When Na2WSe4 (space group P-62m) is calculated with r2SCAN (remark: doubtful: it includes the strain energy of another functional's geometry), the energy of formation is -0.66 eV per atom.

When BiIn₃PAs₃ (space group Amm2, No. 38) is calculated with PBE, the volume is 31.0 Å³ per atom.

When ZnGeSi2N4 (space group I-4) (at 8 GPa) is calculated with r2SCAN, the density of states within about 0.2 eV of the Fermi level is 0.067 states/eV per atom.

We ran MACE-MPA-0 (machine-learned potential) on Ti3Co2Ni2Si5 (space group Pmm2) (+2% biaxial strain in the (001) plane) and found that its volume is 14.4 Å³ per atom.

We ran PBEsol on W₂Ta₂Ge₃Si₅ (space group Pm, No. 6) and found that its volume is 14.4 Å³ per atom.

When Co₄HfZrSi₄ (space group C2/m, No. 12) is calculated with r2SCAN, the density of states within about 0.2 eV of the Fermi level is 0.466 states/eV per atom.

We ran r2SCAN on In2MnF4 (space group I4/mmm) and found that its energy of formation is -2.19 eV per atom.

We ran vdW-DF2 on TiHf₂NbO₈ (space group Cmm2, No. 35) (+3% [001]/[100] shear strain) and found that its net moment is 0.08 μB per atom.

When GeSi5 (space group Imm2) (at 8 GPa) is calculated with GFN1-xTB (tight binding) (remark: without LO-TO splitting), the top optical phonon is 504 cm⁻¹.

Experiment gives Fe (Fm-3m) a bulk modulus of 127 GPa (fcc, zero-pressure value from linear pressure fit, synchrotron X-ray diffraction). We ran EAM (force field) on fcc elemental iron (remark: not the ground state) and found that its bulk modulus is 52 GPa.

When YSc4InN6 (space group C2/m) is calculated with GW (G0W0 from PBE), the calculated band gap is 1.73 eV.

We ran PBE+U on Ba3LaCr2O8 (space group Amm2) and found that its volume is 14.8 Å³ per atom.

We ran PBE on MgCAg₃ (space group Pm-3m, No. 221) (lattice parameters set to MgCNi₃ values) and found that its mean distance to the nearest neighbour is 2.068 Å and its mean distance from the Ag site to its 2 nearest neighbours is 1.910 Å.

When HgZn3S4 (space group P3m1) is calculated with PBE (remark: doubtful), the static permittivity is 11.8.

We ran HSEsol on a freestanding sheet of GeSe (germanium(II) selenide) and found that its calculated band gap is 1.07 eV.

We ran PBEsol on Cs₂AuInBr₆ (space group Fm-3m, No. 225) (1.5 GPa) and found that its density of states within about 0.2 eV of the Fermi level is 0.159 states/eV per atom.

In experiments on LuCu2In (Fm-3m), the volume is 17.24 Å³/atom (diffraction). When Heusler LuCu2In (space group Fm-3m) is calculated with r2SCAN, the volume is 17.2 Å³ per atom.

In the lab, Li2CO3 (C2/c) shows an optical gap of 7.5 eV (roughly, between 7.1 and 7.6 eV by the onset's assumed shape, at 295 K, by reflection electron energy loss spectroscopy). When Li₂CO₃ (dilithium carbonate) (space group C2/m, No. 12) is calculated with HSE06, the calculated band gap is 6.51 eV.

When a freestanding sheet of GeSb₂Se₂Te₂ (uniaxial strain of +1.5% parallel to the shortest primitive vector, no Poisson relaxation) is calculated with rVV10 (remark: without LO-TO splitting), the top optical phonon is 179 cm⁻¹.

We ran r2SCAN on ZrHfCN (space group Cm, No. 8) ((010) biaxial strain, ε = +2%) and found that its longest distance from Zr to its first shell of neighbours is 2.387 Å and its strain normal to the (010) plane is -0.972 %.

We ran LDA on Ga3B3N5As (space group P3m1) (-0.8% biaxial strain in the (0001) plane) and found that its calculated band gap is 0.00 eV.

As measured, Ga2AlN3 (alloy, P63mc) has a band gap of 4.09 eV (film, photoluminescence peak). We ran HSE06@PBE on Ga₂AlN₃ (space group P3m1, No. 156) (+4.5% biaxial (0001) strain at constant perpendicular cell length) and found that its calculated smallest direct gap is 2.848 eV.

We ran GFN1-xTB (tight binding) on Ge₅Si (space group P3m1, No. 156) and found that its volume is 23.9 Å³ per atom.

We ran PBEsol on SnGe₂SiO₈ (space group P2/m, No. 10) and found that its lattice constant a is 4.424 Å, its lattice constant b is 2.924 Å, its lattice constant c is 8.988 Å, its density is 6.000 g/cm³, its mean distance to the nearest neighbour is 1.867 Å and its β of the conventional cell is 90.20 °.

We ran PBE+D3(BJ) on WTiMo₂Te₈ (space group Pm, No. 6) and found that its lattice constant a is 6.413 Å, its lattice constant b is 3.463 Å, its lattice constant c is 13.11 Å, its density is 8.258 g/cm³, its mean distance to the nearest neighbour is 2.733 Å and its β of the conventional cell is 94.13 °.

When HfGeO₄ (hafnium germanate) (space group P-4m2, No. 115) (lattice parameters set to HfZrO₄ values) is calculated with HSE06@PBE, the calculated smallest direct gap is 1.212 eV.

When Hf₃Si₃N₈ (space group R3, No. 146) is calculated with PET-OMAD-S (machine-learned potential) (remark: without LO-TO splitting), the top optical phonon is 905 cm⁻¹.

When ordered CdS₀.₂Te₀.₈ (space group R3m, No. 160) is calculated with PBEsol, the volume is 32.2 Å³ per atom.

When ordered Mg₀.₇₅Cd₀.₂₅O (space group Pm-3m, No. 221) is calculated with LDA, the shear modulus (Hill average) is 95.81 GPa, the Young's modulus (Hill average) is 241.6 GPa, the elastic constant C11 is 281.7 GPa, the elastic constant C12 is 111.5 GPa and the elastic constant C44 is 103.7 GPa.

We ran PET-OMat-S (machine-learned potential) on ordered Hf₀.₇₅Zr₀.₂₅ (space group Pmm2, No. 25) (remark: without LO-TO splitting) and found that its top optical phonon is 142 cm⁻¹.

When TiPt₃S₆Se₂ (space group P3m1, No. 156) ((0001) biaxial strain, ε = -2.4%) is calculated with GFN1-xTB (tight binding), the density of states within about 0.4 eV of the Fermi level is 0.680 states/eV per atom, the energy relative to the unstrained cell is 5.946 meV/atom and the mean in-plane stress, positive in tension is -1.963 GPa.

When Cs₄InNbBr₁₂ (space group R-3m, No. 166) (-0.8% strain applied along the [11-20] axis) is calculated with HSE06@PBE, the calculated smallest direct gap is 2.028 eV.